Calculated properties

VCu7 [Fm-3m] by HISS -> V/N 13 Å^3/atom
PbMgS2 [P3m1], at 2 GPa by r2SCAN -> V/N 27 Å^3/atom
trigonal Mg2SiO4 [P-3m1], -1.6% biaxial strain in the (0001) plane by r2SCAN -> V/N 10 Å^3/atom; vs lab value: unstrained Mg2SiO4 (Pnma): volume 10.34 Å³/atom (diffraction)
hexagonal SnFe3 [P63/mmc], +1% biaxial strain in the (10-10) plane by r2SCAN -> V/N 14 Å^3/atom; vs lab value: unstrained SnFe3 (P63/mmc): volume 13.98 Å³/atom (diffraction)
orthorhombic ordered CaCd0.5Zn0.5Se2 [Amm2] by PBEsol -> V/N 30 Å^3/atom
Fe2WCSn [P4/mmm], +2% biaxial strain in the (001) plane by PET-OMat-S (machine-learned potential) -> V/N 14 Å^3/atom
tetragonal ordered Ga0.2Al0.8N [I-4], +1% uniaxial strain along [110] by PBEsol+D3(BJ) -> V/N 11 Å^3/atom
monoclinic ordered Ge0.5Sn0.5O2 [C2], at 5 GPa by PBEsol -> V/N 14 Å^3/atom